PBEsol predicts that NaLi5Cl3Br3 [P1, #1] has a volume of 23.6 Å³/atom. AM05 gives Cu3AsSe2S2 [Cmm2, #35] a volume of 19.5 Å³/atom. PBEsol gives HfMoGe [Pnma, #62] a volume of 16.7 Å³/atom. TM gives Sr2Ir2AlSi [P4mm] (-1.5% biaxial strain in the (001) plane) a volume of 22.7 Å³/atom. MACE-MPA-0+D3(BJ) (machine-learned potential) predicts that ZrSn2S6 [R-3, #148] has a volume of 22.3 Å³/atom. PBEsol gives PbAs2O6 [P-31m, #162] a volume of 12.8 Å³/atom. WC predicts that CsCdP [P-6m2, #187] has a volume of 31.5 Å³/atom. r2SCAN+rVV10 gives AgZn2AlO4 [I-42m, #121] a volume of 12.0 Å³/atom. OFR2 gives TaRh2In [Fm-3m] a volume of 16.0 Å³/atom. PBEsol gives HfTiN2 [Pmma, #51] a volume of 10.5 Å³/atom. PBEsol gives Hf2TiN2 [C2/m, #12] a volume of 12.8 Å³/atom. HSE06 gives Hf2ZrTi6CN2 [Cm, #8] a volume of 15.1 Å³/atom. r2SCAN+SOC gives Nb3W5 [Pmm2, #25] a volume of 16.9 Å³/atom. r2SCAN predicts that CdZnGeO4 [Imma, #74] has a volume of 11.6 Å³/atom. r2SCAN gives Sn3Si7 [I-4m2] (+1.5% uniaxial strain along [110]) a volume of 24.2 Å³/atom. PBEsol gives Mg2ScSn [P4/mmm, #123] (-1.2% biaxial strain parallel to (001)) a volume of 20.9 Å³/atom. SevenNet-0+D3(BJ) (machine-learned potential) gives tetragonal scheelite lutetium niobate a volume of 11.9 Å³/atom. SevenNet-l3i5 (machine-learned potential) predicts that VTiCN [I41md, #109] has a volume of 9.4 Å³/atom. PBEsol predicts that CsKRbIrH6 [F-43m, #216] has a volume of 16.2 Å³/atom. HSE06 gives Ga2AlN2As [P3m1, #156] (P = 4 GPa) a volume of 13.9 Å³/atom. PBEsol predicts that Sc2Zr2Cd [I4/mmm, #139] has a volume of 21.9 Å³/atom. r2SCAN gives Sr4Ir4AlGaSi2 [I4mm, #107] a volume of 23.5 Å³/atom. r2SCAN+D3(BJ)-ATM predicts that Cu2In [R3m, #160] has a volume of 15.3 Å³/atom. PET-MAD-S 1.6 (machine-learned potential) gives brownmillerite Sr2In2O5 [Ima2, #46] a volume of 15.6 Å³/atom. Experimentally, Sr2In2O5 (Ima2) has a volume of 15.46 Å³/atom (diffraction). PET-OMat-S (machine-learned potential) predicts that GaBNSb [P3m1, #156] (+2.4% biaxial strain parallel to (0001)) has a volume of 16.3 Å³/atom. SevenNet-l3i5 (machine-learned potential) predicts that CaLaNb2O6 [R32, #155] has a volume of 13.2 Å³/atom. PET-OMAD-S (machine-learned potential) predicts that CsKAuBi [Ama2, #40] has a volume of 38.4 Å³/atom. HISS predicts that ScPt2Zn [Fmmm, #69] has a volume of 15.6 Å³/atom. GAM predicts that CaPtSi [P4/nmm, #129] has a volume of 20.5 Å³/atom. r2SCAN+D3(BJ) gives tantalum monoboride [Cmcm, #63] a volume of 11.1 Å³/atom. In the lab, it shows a volume of 11.21 Å³/atom (diffraction). OFR2 predicts that WAl5 [R32] (+1.2% uniaxial strain along [1-100]) has a volume of 15.1 Å³/atom. rVV10 gives PtPO2F6 [Cmmm, #65] a volume of 13.2 Å³/atom.